Calculated properties

formula & symmetry & functional & remark & volume [Å³/atom] & measured \\
\hline
VO$_2$ (vanadium(IV) oxide) & #63 & SevenNet-0 (machine-learned potential) & - & 13 & VO2 (P21/c): volume 9.84 Å³/atom (diffraction) \\
Au$_4$Co$_3$Sc$_2$ & #69 & MACE-MPA-0 (machine-learned potential) & - & 16 & - \\
Ti4Ni2Al5 & P2/m & r2SCAN & - & 15 & - \\
AlPtO$_4$ & #47 & r2SCAN & - & 10 & - \\
Pd$_4$Sr$_2$P$_3$ & #119 & r2SCAN+rVV10 & - & 19 & - \\
ZrTa2Al4 & I4/mmm & PET-OMat-S (machine-learned potential) & - & 18 & - \\
chalcopyrite CuBS$_2$ & - & r2SCAN & - & 14 & - \\
PtF$_4$ (platinum(IV) fluoride) & #109 & r2SCAN & doubtful: two programs disagree under PBEsol & 13 & PtF4 (Fdd2): volume 12.71 Å³/atom (293 K, diffraction) \\
YTeBr & #59 & HSE06+D3 & - & 35 & - \\
Sn$_2$CaK$_2$S$_4$ & #12 & r2SCAN+D3(BJ) & - & 30 & - \\
IrB3 & P-6m2 & r2SCAN+D3(BJ)+SOC & - & 8 & - \\
BSi$_2$P & #122 & mBEEF & - & 15 & - \\